Simulation summary

With GGA-PBEsol, we obtain for HfSiTi in P4/nmm a density of states within about 0.2 eV of the Fermi level of 0.817 states/eV per atom.
With GGA-PBEsol, we obtain for Se3W in Imma a density of states within about 0.4 eV of the Fermi level of 0.536 states/eV per atom and a highest zone-centre vibration of the computed cell of 294.1 cm⁻¹.
With r²SCAN+D3(BJ), we obtain for AsF6NS2 in C2/m (at 1 GPa) (remark: without LO-TO splitting) a highest zone-center phonon of 1558 cm-1.
With r²SCAN, we obtain for AlGa3N2P2 in R3m (remark: without LO-TO splitting) a highest zone-center phonon of 694 cm-1.
Calculations on Al2BGaN4 in P3m1 with r²SCAN yield a volume of 9.6 Å³/atom.
Calculations on GeS3Se3Zr2 in P3m1 (+1.5% (10-10) biaxial strain) with r²SCAN (remark: doubtful: the gap is so narrow that the bands may be crossed or inverted) yield a calculated smallest direct gap of 0.979 eV.
Calculations on AlBa2InO5 in Fmm2 with HLE16 yield a calculated band gap of 2.88 eV.
Calculations on BaMg2S2Se in Immm with DFT-LDA yield a volume of 22.9 Å³/atom.
Calculations on PtV in Cmmm with HISS yield a density of states within about 0.2 eV of the Fermi level of 0.403 states/eV per atom and a mean Fermi velocity of 4.946 10⁵ m/s.
With r²SCAN, we obtain for Br2FrK2ORb in I4mm a formation energy of -1.69 eV/atom.
Calculations on Sn5C3 in R3m with HSE yield a volume of 20.4 Å³/atom.
With r²SCAN, we obtain for TaWInC in P-6m2 a volume of 15.1 Å³/atom.
Calculations on AlInO2 in Pna21 with GGA-PBEsol yield a lowest optical phonon at the zone centre (negative if imaginary) of 27.87 cm⁻¹, a mean electronic relative permittivity of 5.934 and a long-wavelength refractive index (mean over directions) of 2.436.
Calculations on BBiO4Sr in C2/m with r²SCAN+D3(BJ)-ATM yield a formation energy of -2.39 eV/atom.
When unstrained Co2N (Pnnm) is measured, the volume is 9.52 Å³/atom (diffraction). Calculations on Co2N in Pnnm (+2.4% (001) biaxial strain) with DFT-LDA yield a volume of 8.8 Å³/atom.
Calculations on CuLaY4 in P4/mmm (at the lattice parameters of LaY4Ag) with SG4 yield a calculated band gap of 0.00 eV.
With GGA-PBEsol, we obtain for CdScInO4 in Imma a transverse speed of sound in a polycrystal of 2.839 km/s and an elastic Debye temperature of 400.5 K.
Calculations on Al2CuPd in P4/mmm with rev-vdW-DF2 yield a volume of 13.9 Å³/atom.
Calculations on BeBrCl2Cs in Cc with EV93 yield an electron effective mass of 0.45 m_e.
With rVV10, we obtain for S5Sn3Te in P31m a shear modulus (Hill average) of 17.70 GPa, a Young's modulus (Hill average) of 45.24 GPa, an elastic constant C11 of 99.46 GPa, an elastic constant C12 of 30.74 GPa and an elastic constant C13 of 18.44 GPa.
Calculations on CdPt2Y2 in C2/m with mTASK yield a density of states within about 0.4 eV of the Fermi level of 0.497 states/eV per atom.
With r²SCAN+D3(BJ), we obtain for BrCuI3Zn in P1 a lowest optical phonon at the zone centre (negative if imaginary) of 42.93 cm⁻¹.
With TASK, we obtain for Ga2InP3 in I-4m2 (-1.5% (001) biaxial strain) a calculated smallest direct gap of 2.391 eV.
As measured, AlSb (zincblende, F-43m) has a band gap of 1.62 eV. Calculations on wurtzite AlSb in P63mc with DFT-LDA yield a calculated band gap of 0.90 eV.